Within r²SCAN+rVV10, Rb2Tl8S5 (I422) is found to have a shear modulus of 11.7 GPa and an elastic modulus (E) of 29.8 GPa.

Within r²SCAN+rVV10, barium gold oxide (Ba3Au2O6) (C2/m) is found to have an elastic bulk modulus of 80 GPa, a shear modulus of 29 GPa and an elastic modulus (E) of 78 GPa.

cesium sodium thallium bromide (Cs2NaTlBr6) (Fm-3m) was studied in DFT (r2SCAN), where its density equals 4.49 g cm⁻³, its signed distance to the hull of all other phases (positive above) equals 8 meV/atom and its E_coh equals 2.71 eV per atom.

As measured, CeCr2Si2C (P4/mmm) has a volume of 14.20 Å³/atom (diffraction). Within DFT (r2SCAN), CeCr2Si2C (P4/mmm) is found to have an average volume per atom of 14.3 Å3/atom.

silver gold chloride (Ag2AuCl4) (Cmmm) was studied in hybrid DFT (HSE06), where its theoretical bandgap energy equals 0.54 eV.

Within r²SCAN+rVV10, K4Li3As7Te7O42 (P312) is found to have a density of 4.64 g cm⁻³, a signed distance to the hull of all other phases (positive above) of 2 meV/atom and an E_coh of 4.10 eV per atom.

Within r²SCAN+rVV10, CePO (Cmce) is found to have an average volume per atom of 17.4 Å3/atom.

Within DFT (r2SCAN), Cs2AuSn (I-42m) (no spin) is found to have an average volume per atom of 52.3 Å3/atom.

Within hybrid DFT (HSE06), FeVO2(OH)2 (Fdd2) is found to have a maximum local moment m_max of 3.98 μB and a saturation magnetisation μ_0M_s of 0.00 T.

Co3Rh5 intermetallic (P4/mmm) was studied in DFT (r2SCAN), where its maximum local moment m_max equals 2.29 μB, its saturation magnetisation μ_0M_s equals 1.01 T, its absolute value of the spin polarization at EF equals 29 % and its E(lowest non-FM order) − E(FM) equals 40 meV per magnetic atom.

Within DFT-PBE, MoCl3·H2O (P-1) is found to have a maximum local moment m_max of 1.76 μB and a saturation magnetisation μ_0M_s of 0.23 T.

copper iron chloride (CuFeCl4) (P-42c) was studied in a study of an altermagnet's splitting in HSE06 (with r²SCAN+rVV10's k-mesh correction), where its average altermagnetic splitting ⟨ΔE⟩ from HSE06 equals 0.044 eV.

As measured, CuMnVO4 (Cmcm) has a volume of 11.67 Å³/atom (293 K, diffraction). Within DFT-PBE, copper manganese vanadium oxide (CuMnVO4) (Cmcm) is found to have an average volume per atom of 11.6 Å3/atom.

Within r²SCAN+rVV10, cesium nickel bromide (CsNiBr3) (P6_3/mmc) is found to have a maximum local moment m_max of 1.50 μB, a saturation magnetisation μ_0M_s of 0.00 T and an E(lowest non-FM order) − E(FM) of -110.6 meV per magnetic atom.

Experimentally, Cs2CoCl4 (Pnma) has an ordered moment of 1.7 μB (orthorhombic Pnma, single crystal, for Co, 0.08 K, single-crystal neutron diffraction). Within DFT (r2SCAN), cesium cobalt chloride (Cs2CoCl4) (Pnma) is found to have a maximum local moment m_max of 2.48 μB, a saturation magnetisation μ_0M_s of 0.00 T and an E(lowest non-FM order) − E(FM) of -0.9 meV per magnetic atom.

Within vdW-DF3-opt2, cesium erbium chloride (CsEr2Cl7) (C2) is found to have a formation enthalpy of -2.45 eV per atom.

magnesium cobalt fluoride (MgCoF6) (R-3) (metal: Li, role: cathode) was studied in r²SCAN+U, where its mean Li half-cell voltage on discharge to 1.5 V equals 4.19 V, its Li storage capacity down to 1.5 V equals 544 mAh/g and its relative volume change upon reaction with lithium down to 1.5 V equals 20 %.

Within hybrid DFT (HSE06), NaPF6 (Fm-3m) is found to have a theoretical minimum direct energy gap of 9.80 eV.

Within r²SCAN+rVV10, IrSBr5 (P-1) is found to have a net magnetic moment μ of 0.00 μB per atom.

cesium sodium thallium oxide (Cs2Na3TlO4) (Ibam) was studied in DFT (r2SCAN), where its first-step weight loss due to O2 release equals 2.7 %.

VP2O7 (P21) was studied in DFT-PBE, where its formation enthalpy equals -2.19 eV per atom.

TbPd4In3 intermetallic (P4/mmm) was studied in DFT-PBE, where its K0 equals 108 GPa.

Within r²SCAN+U, MnFeRe2O8 (P-1) is found to have a net magnetic moment μ of 0.58 μB per atom.

lithium silver chromium oxide (LiAgCr2O4) (P-3m1) was studied in DFT (r2SCAN), where its maximum local moment m_max equals 2.37 μB, its saturation magnetisation μ_0M_s equals 0.00 T and its E(lowest non-FM order) − E(FM) equals -36 meV per magnetic atom.